Simulation summary

Compound, Symmetry, System, Method, Remark, Result, expt.
Ba2F2BrI, "P4mm, #99", "neutral vacancy on the barium sublattice (site 1 of 2), 24-atom supercell", LDA, "doubtful: the run may have ended in a false, metastable or unconverged electronic or spin state", calculated widest gap near the Fermi level 3.453 eV; calculated gap between filled and empty levels 0.000 eV, -
Cu2BaSb2Se6, "P-1, #2", "bismuth-for-selenium substitution (next to 1 Cu and 2 Sb), substitution level 1/18", optPBE-vdW, -, calculated widest gap near the Fermi level 0.461 eV; calculated gap between filled and empty levels 0.000 eV, -
SrZnCl4, C2/c, "Cd substituting for Zn, 1 in 4", PBEsol, -, calculated widest gap near the Fermi level 4.154 eV; calculated gap between filled and empty levels 4.154 eV, -
Ba4SeTe3, "Pmmm, #47", "neutral vacancy on the barium sublattice (site 3 of 3), 32-atom supercell", WC, "doubtful: the moment doesn't fit the electron count, so bands are partly filled on this k-mesh", calculated widest gap near the Fermi level 2.190 eV; calculated gap between filled and empty levels 0.000 eV, -
UMgBa2O6, "Fm-3m, #225", -, DD-RSH-CAM, -, calculated widest gap near the Fermi level 5.742 eV; calculated gap between filled and empty levels 5.742 eV, -
CdIn2SiAs4, I-42m, "neutral Cd-on-In antisite, 32-atom cell", r²SCAN+SOC, -, calculated widest gap near the Fermi level 0.545 eV; calculated gap between filled and empty levels 0.000 eV, -
vanadyl molybdate, "P4/n, #85", "iron-for-vanadium substitution, substitution level 1/4", HSE06, doubtful, calculated widest gap near the Fermi level 1.645 eV, undoped VMoO5 (P4/n): band gap = 1.6 eV (photoacoustic spectroscopy)
melilite-type FeBa2Ge2O7, -, -, HSE06, doubtful, calculated widest gap near the Fermi level 2.195 eV, -